Simulation summary

Compound, Space group, Case, measured, Functional, Remark, Result
orthorhombic OsSi2, Cmce, hydrogen in an interstitial position, -, "r2SCAN, against HSE06's band edges", -, "defect's donor level, below the conduction-band bottom 0.07 eV; defect's acceptor level, above the valence-band top 1.35 eV; defect's deepest level, from the nearer band edge 0.07 eV; formation energy of interstitial H⁺ at the valence-band top 0.54 eV"
NiZr19Br19, R-3, -, -, r2SCAN+rVV10, -, energy of formation -1.08 eV per atom
tetragonal Sr6MgFe2WO14, P4, -, -, r2SCAN+U, the magnetic order is undecided, net moment 0.33 μB per atom
Mn2RuAg, I4/mmm, -, -, DFT-r2SCAN, -, density 8.98 g/cm³; energy above competing phases 154 meV/atom; cohesive energy 3.86 eV/atom; states at Fermi level 0.91 per eV per atom
CaY4Mg3Al4Hf4O24, I-4, -, -, "PBEsol, at the ground state's structure", -, estimated depth of Ce³⁺'s 5d level below the conduction band 0.62 eV
hexagonal LiSrAs, P-6m2, -, -, DFT-r2SCAN, -, electronic permittivity by r2SCAN 7.57
Cu2InAlSe3S, P1, -, -, "the study of doping limits (r2SCAN, against HSE06's band edges)", -, n-type doping limit below the conduction-band bottom 0.40 eV; p-type doping limit above the valence-band top -0.12 eV; higher doping limit 0.40 eV
triclinic Sr7Ru12O36(O2)2, P1, -, -, DFT-r2SCAN, -, largest atomic moment 1.41 μB; magnetisation 0.00 T; lead of parallel spins over the best other order -197 meV per magnetic atom
orthorhombic Bi2TeS2, Pnma, -, -, rev-vdW-DF2, -, density 6.84 g/cm³; energy above competing phases 57 meV/atom
rhombohedral Ca2MgSn2S5, R-3m, -, -, r2SCAN+rVV10, -, density 3.70 g/cm³; energy above competing phases 93 meV/atom; cohesive energy 4.31 eV/atom
tetragonal Na2BaLa2Ti4O13, I4/mmm, -, -, DFT-r2SCAN, -, bulk modulus 140 GPa
orthorhombic LaMgSn, Pnma, (013) facet, -, DFT-r2SCAN, -, surface energy 0.86 J/m²
monoclinic La7Sc8ThO24, Pm, -, -, DFT-r2SCAN, -, bulk modulus 167 GPa
triclinic InMo2O4, P-1, -, -, r2SCAN+rVV10, -, energy of formation -1.76 eV per atom
hexagonal In3B7N10, P-6, -, -, DFT-r2SCAN, -, density 3.98 g/cm³; energy above competing phases 83 meV/atom; cohesive energy 5.83 eV/atom
trigonal Pb2TeO6, P312, -, -, DFT-HSE06, -, computed least direct gap 2.69 eV; computed band gap with spin-orbit coupling 2.15 eV
full-Heusler LiPd2Si, -, (210) facet, -, DFT-r2SCAN, -, work function 3.85 eV
hexagonal YAl2, P63/mmc, -, -, DFT-r2SCAN, -, net moment 0.00 μB per atom
hexagonal close-packed Al, -, compare: elements, Al (Fm-3m): volume 16.41 Å³/atom (diffraction), DFT-PBEsol, -, volume in PBEsol 16.32 Å³ per atom; formation energy in PBEsol 0.032 eV per atom
orthorhombic WReOs2, Cmcm, -, -, DFT-r2SCAN, -, density 21.28 g/cm³; energy above competing phases 68 meV/atom; cohesive energy 7.94 eV/atom; states at Fermi level 0.77 per eV per atom
LaCu3S3, R-3, -, -, HSE06+D3, -, net moment 0.00 μB per atom
Rh2InAl, P4/mmm, -, -, DFT-r2SCAN, -, bulk modulus 189 GPa
monoclinic InSnI4, Pm, -, -, DFT-r2SCAN, -, net moment 0.00 μB per atom
MnGe16MoSi6O48, P1, -, -, DFT-HSE06, -, computed band gap 1.85 eV